Simulation summary

tetragonal Ni₄Fe₂GeSi in P4/mmm, +2% (001) biaxial strain by r2SCAN → DOS near EF (about ±0.2 eV) 0.667 states/eV per atom, degree of spin polarisation around EF -42.75 %, highest spin moment of any atom 2.836 Bohr magnetons
tetragonal SnPbLi₂ in P4/mmm by r2SCAN (remark: doubtful: the k-mesh, or the interpolation on it, may be too coarse) → DOS near EF (about ±0.2 eV) 0.379 states/eV per atom, average Fermi velocity 10.48 10⁵ m/s
Ta2Nb2Mo2C3 in C2/m, -1.5% biaxial strain in the (001) plane by PBEsol → DOS near EF (about ±0.2 eV) 0.363 states/eV per atom, total energy per atom referenced to zero strain 11.26 meV atom⁻¹, average of the two in-plane principal stresses (tension taken as positive) -8.957 GPa
rhombohedral Zr₄HfN₅ in R3̄m by LDA → DOS near EF (about ±0.2 eV) 0.341 states/eV per atom
InGaO2 in R3m by rev-vdW-DF2 → DOS near EF (about ±0.2 eV) 0.124 states/eV per atom
orthorhombic Zr₂HfLi in Pmm2, ε_[001] = +1.5%, uniaxial by PW91 → DOS near EF (about ±0.2 eV) 1.224 states/eV per atom, average Fermi velocity 2.499 10⁵ m/s
B2 InRh by SCAN → DOS near EF (about ±0.2 eV) 0.526 states/eV per atom, average Fermi velocity 3.939 10⁵ m/s
orthorhombic CrCS in Pmn2₁ by PBEsol → DOS near EF (about ±0.2 eV) 0.639 states/eV per atom
α-Sn in Fd3̄m by r2SCAN+rVV10 → DOS near EF (about ±0.2 eV) 0.028 states/eV per atom, modulus of rigidity (Hill average) 24.96 GPa, E_VRH 63.33 GPa, elastic constant C11 69.05 GPa, elastic constant C12 33.86 GPa, elastic constant C44 31.55 GPa [lab value: C11 = 69 GPa (semiconducting form), C12 = 29 GPa (diamond), C44 = 36.2 GPa (inelastic neutron scattering); Sn (I41/amd): shear modulus = 19 GPa (single crystal); Sn (β, I41/amd): Young's modulus = 49.9 GPa (293 K)]
trigonal CaMn₂SbBi in P3m1, ε_[112̄0] = +1.6%, uniaxial by PBEsol (remark: doubtful) → DOS near EF (about ±0.2 eV) 0.308 states/eV per atom
hexagonal MoW₂C₃ in P6̄m2, under uniaxial strain of +2% in the [112̄0] direction, other dimensions fixed by r2SCAN → DOS near EF (about ±0.2 eV) 0.170 states/eV per atom, total energy per atom referenced to zero strain 8.718 meV atom⁻¹, uniaxial stress σ (positive in tension) 13.15 GPa
hexagonal Ni₅Sr in P6/mmm, cell parameters taken from LaNi₅ by LDA → DOS near EF (about ±0.2 eV) 1.430 states/eV per atom, highest spin moment of any atom 0.000 Bohr magnetons
CoNiSi2 in Pmn21 by LDA → DOS near EF (about ±0.2 eV) 0.328 states/eV per atom
tetragonal BiAlPd₄Y₄ in P4/m, under uniaxial strain of +3% in the [100] direction, other dimensions fixed by PW91 → DOS near EF (about ±0.2 eV) 0.596 states/eV per atom, uniaxial stress σ (positive in tension) 3.475 GPa
delta2-MoN, ε_[0001] = -1.2%, uniaxial by PBE → DOS near EF (about ±0.2 eV) 0.468 states/eV per atom, average Fermi velocity 6.832 10⁵ m/s, total energy per atom referenced to zero strain 2.987 meV atom⁻¹, uniaxial stress σ (positive in tension) -7.853 GPa
orthorhombic NiPdCoFe in Pmmm by r2SCAN → DOS near EF (about ±0.2 eV) 0.450 states/eV per atom, average Fermi velocity 4.928 10⁵ m/s, degree of spin polarisation around EF -37.58 %, highest spin moment of any atom 3.117 Bohr magnetons
hexagonal MoSbI in P6̄m2 by r2SCAN → DOS near EF (about ±0.2 eV) 1.046 states/eV per atom
trigonal Cu₂Ir in P3̄m1 by LAK → DOS near EF (about ±0.2 eV) 0.650 states/eV per atom
rock-salt TiN in Fm3̄m, under uniaxial strain of -3.6% in the [111] direction, other dimensions fixed by TPSS → DOS near EF (about ±0.2 eV) 0.397 states/eV per atom, average Fermi velocity 7.331 10⁵ m/s, total energy per atom referenced to zero strain 21.73 meV atom⁻¹, uniaxial stress σ (positive in tension) -19.40 GPa
tetragonal NiPtCo₆ in P4/mmm by PBEsol → DOS near EF (about ±0.2 eV) 1.114 states/eV per atom, degree of spin polarisation around EF -69.37 %, highest spin moment of any atom 1.685 Bohr magnetons
tetragonal Pb₂MnSr in I4/mmm by LDA (remark: not the ground state) → DOS near EF (about ±0.2 eV) 0.845 states/eV per atom, degree of spin polarisation around EF -19.26 %, highest spin moment of any atom 3.513 Bohr magnetons
TiCo3 in I4/mmm by LDA → DOS near EF (about ±0.2 eV) 1.438 states/eV per atom, average Fermi velocity 2.014 10⁵ m/s, degree of spin polarisation around EF -47.04 %, highest spin moment of any atom 1.073 Bohr magnetons
trigonal Bi₂Pt in P31m, +1.2% (0001) biaxial strain by PBE → DOS near EF (about ±0.2 eV) 0.445 states/eV per atom, average of the two in-plane principal stresses (tension taken as positive) 1.079 GPa
CdI2-type PdTe₂, under an applied pressure of 6 GPa by PBE → DOS near EF (about ±0.2 eV) 0.478 states/eV per atom, average Fermi velocity 7.177 10⁵ m/s, unscreened plasma energy averaged over polarisation directions 6.186 eV, ab-plane unscreened plasma frequency 6.301 eV, Drude plasma energy ħω_p along the c axis 5.949 eV, bulk resistivity × MFP, directional mean 11.84 10⁻¹⁶ Ω m² [lab value: PdTe2 (P-3m1) at ambient pressure: plasma energy = 4.5 eV (in the basal plane, 10 K, infrared reflectivity); PdTe2 (P-3m1): plasma energy = 4.5 eV (roughly, in the basal plane, at a low temperature, from the optical conductivity's spectral weight, on a single crystal)]
trigonal Ta₂HfN₃ in P3̄m1 by AM05 → DOS near EF (about ±0.2 eV) 0.352 states/eV per atom
CsPb4As3 in P4/mmm by r2SCAN → DOS near EF (about ±0.2 eV) 0.269 states/eV per atom
rhombohedral AlAg in R3̄m by PBEsol+SOC → DOS near EF (about ±0.2 eV) 0.345 states/eV per atom, average Fermi velocity 9.145 10⁵ m/s
tetragonal PbAu₂Ca₂ in P4/mbm by LDA → DOS near EF (about ±0.2 eV) 0.416 states/eV per atom
PtNiGeSi in Pm, +1% biaxial strain in the (010) plane by r2SCAN → DOS near EF (about ±0.2 eV) 0.353 states/eV per atom
rhombohedral Cr₂GaCuSe₆ in R3 by r2SCAN → DOS near EF (about ±0.2 eV) 0.347 states/eV per atom, degree of spin polarisation around EF 50.80 %, highest spin moment of any atom 2.881 Bohr magnetons
HfTi4N5 in Immm, +1.2% shear strain between [010] and [001] by PBEsol → DOS near EF (about ±0.2 eV) 0.409 states/eV per atom
CSi3 in P3m1, +2.4% uniaxial strain along [0001] by PBE → DOS near EF (about ±0.2 eV) 0.268 states/eV per atom, average Fermi velocity 6.296 10⁵ m/s, uniaxial stress σ (positive in tension) 5.670 GPa